Computed values

Compound & Symmetry & System & Theory & Remark & Result & measured \\
\hline
CaPb2MgTe2O12 & Cmm2 & (100) surface & r²SCAN+rVV10 & - & semilocal electron affinity 6.91 eV; semilocal ionisation energy 7.69 eV & - \\
NbBiLi$_{2}$O$_{6}$ & R3 & - & r²SCANh & - & formation energy -2.04 eV/atom & - \\
K2Nb4Mo2O17 & P-3m1 & - & DFT-HSE06 & - & calculated least direct gap 3.53 eV; calculated band gap with spin-orbit coupling 3.49 eV; density 3.88 g/cm³; energy above competing phases 38 meV/atom & - \\
Li3Mg2Zn7In3Se2S13 & P1 & - & r²SCAN+rVV10 & - & density 3.74 g/cm³; cohesive energy 3.53 eV/atom & - \\
Nd$_{2}$NI$_{3}$ (20-1) & C2/m & - & r²SCAN+rVV10 & 4f levels left out & semilocal electron affinity 4.52 eV; semilocal ionisation energy 6.04 eV & - \\
BaSr(CN2)2 & P4/nbm & - & DFT-r2SCAN & - & calculated band gap 3.21 eV & - \\
WTiN$_{4}$H$_{2}$ & Pm & - & r²SCAN+rVV10 & - & volume 9.9 Å³/atom & - \\
Sn$_{4}$CuNi$_{17}$Se$_{4}$ & P4mm & - & DFT-r2SCAN & - & volume 13.6 Å³/atom & - \\
Dy6HgSi2 & Immm & - & r²SCAN+rVV10 & - & density 8.95 g/cm³; energy above competing phases 23 meV/atom; states at Fermi level 0.73 per eV per atom & - \\
Sr2Pt8As & Amm2 & (010) surface, another cut & DFT-r2SCAN & - & work function 5.05 eV & - \\
Ca3LaFe8As8 & P4/mmm & (001) surface & DFT-r2SCAN & - & surface energy 0.61 J/m2 & - \\
Mn2Ni3Sb4 & P42/m & - & DFT-r2SCAN & - & net magnetic moment 0.00 μB/atom & - \\
Zn$_{8}$CuCa$_{7}$O$_{16}$ & P1 & - & r²SCANh & - & formation energy -2.21 eV/atom & - \\
Be$_{3}$SrO$_{4}$ & P-62c & - & DFT-r2SCAN & - & density 3.65 g/cm³; energy above competing phases -10 meV/atom; cohesive energy 6.06 eV/atom & - \\
AgSbO3 & Pmma & - & an optimally tuned hybrid (PBE-based, with a spin-orbit correction) & - & calculated excess of the least direct gap over the band gap, by the optimally tuned hybrid 0.23 eV & - \\
LaC6 & P63/mmc & - & r²SCAN+rVV10 & - & net magnetic moment 0.00 μB/atom & - \\
NaTi5O4 & R3m & - & r²SCAN+rVV10 & - & bulk modulus 168 GPa & - \\
YCsSe$_{2}$ & P6$_{3}$/mmc & - & DFT-r2SCAN & - & net magnetic moment 0.00 μB/atom & - \\
As$_{4}$Se$_{3}$S$_{3}$ (40-1) & Cm & - & r²SCAN+rVV10 & - & surface energy 0.27 J/m2 & - \\
AlSc$_{3}$O$_{6}$ & R3 & - & DFT-r2SCAN & - & shear modulus 97 GPa; Young's modulus 251 GPa & - \\
VSr$_{3}$O$_{5}$ & P42$_{1}$2 & - & DFT-r2SCAN & - & volume 15.4 Å³/atom & - \\
spinel Sn3N4 & Fd-3m & - & DFT-PBEsol & - & net magnetic moment 0.00 μB/atom & - \\
spinel Ga$_{2}$MnO$_{4}$ & - & elements: metals & r²SCAN+U & - & energy of the cheapest swap of two unlike atoms 0.46 eV & - \\
ZnAl4Se3 & Pmn21 & - & r²SCAN+rVV10 & - & shear modulus 23 GPa; Young's modulus 60 GPa & - \\
Be$_{3}$N$_{2}$ & Ia-3 & - & DFT-HSE06 & - & calculated band gap 4.58 eV & Be3N2 (Ia-3): band gap 3.8 eV (film, ellipsometry) \\
Zr$_{2}$YLi$_{7}$N$_{6}$ & P-31m & - & DFT-r2SCAN & - & density 4.19 g/cm³; energy above competing phases 62 meV/atom; cohesive energy 4.57 eV/atom & - \\
PrNaTe$_{2}$ & Fd-3m & - & r²SCAN+rVV10 & - & density 5.22 g/cm³; energy above competing phases -67 meV/atom & - \\
In$_{2}$Au$_{15}$Cu$_{2}$Nb (011) & C2/m & - & DFT-r2SCAN & - & work function 4.54 eV & - \\
Th3Mn & Cmcm & - & DFT-r2SCAN & - & bulk modulus 55 GPa & - \\
TiCu$_{3}$LiTe$_{4}$ & P-43m & - & DFT-r2SCAN & - & density 5.56 g/cm³; energy above competing phases -4 meV/atom; cohesive energy 3.55 eV/atom & - \\
NbCl$_{4}$ & I4/mmm & - & DFT-HSE06 & - & calculated least direct gap 1.41 eV & - \\
AlCuMgLi (111) & F-43m & - & DFT-PBEsol & - & surface energy 1.05 J/m2 & - \\